Hg3O2Cl2 in P2_1/c by r2SCAN+rVV10 => D_calc 7.90 g/cm^3, energy above the convex hull of competing phases 42 meV per atom, E_coh per atom 2.11 eV per atom; vs expt.: density 8.53 g/cm³ (monoclinic, black form)
α-PbO2-type GeO2, face: (1 1 1), rich: Ge by r2SCAN => minimum surface energy among (111) terminations at the Ge-rich end of the chemical potential range 0.90 J m-2
Sc2Zr2Tl2C3 in R-3m by r2SCAN => net magnetic moment μ 0.00 μB/atom
indium gallium oxide InGaO3 in Pnma by r2SCAN => enthalpy of formation -1.91 eV per atom
scandium titanium tantalum carbide Sc17Ti4Ta4C21 in P-1 by r2SCAN (remark: the magnetic order is undecided) => modulus of the electron spin polarization P(EF) 88 %
cobalt tin germanide CoSnGe in F-43m by r2SCAN => bulk elastic modulus 120 GPa
InAlS3 in P61 by HSE06 => cell volume per atom 24.0 Å^3/atom
tin telluride SnTe in Pnma by G0W0 with spin-orbit coupling => calculated energy band gap 0.52 eV; vs expt.: SnTe (NaCl type, Fm-3m): band gap 0.3 eV
B4As3S4 in P-3 by r2SCAN+rVV10 => D_calc 3.41 g/cm^3, energy above the convex hull of competing phases 12 meV per atom, E_coh per atom 4.59 eV per atom
zinc nickel oxide ZnNi3O4 in Pm-3m by r2SCAN+U => net magnetic moment μ 0.00 μB/atom
vanadium boride V5B12 in P6/mmm by r2SCAN => cell volume per atom 7.7 Å^3/atom
scandium hafnium nitride Sc3HfN4 in Pm-3m, dilute-limit O incorporation by r2SCAN => ΔH_sol(O on N site) -6.56 eV, solution energy of O on the N site at saturation -0.33 eV, volume change per O atom substituting for N -0.5 Å^3
intermetallic TaPt2 in Immm by r2SCAN => cell volume per atom 15.8 Å^3/atom; vs expt.: TaPt2 (Cmcm): volume 15.90 Å³/atom (diffraction)
calcium copper zinc oxide Ca7Cu16ZnO32 in P-4 by r2SCAN+U => cell volume per atom 10.8 Å^3/atom
Nb2TeSe3I4 in P1 by r2SCAN+D4 => G-modulus 12 GPa, elastic modulus (E) 29 GPa
potassium thallium tin oxide KTlSn2O3 in R3 by r2SCAN => calculated energy band gap 2.11 eV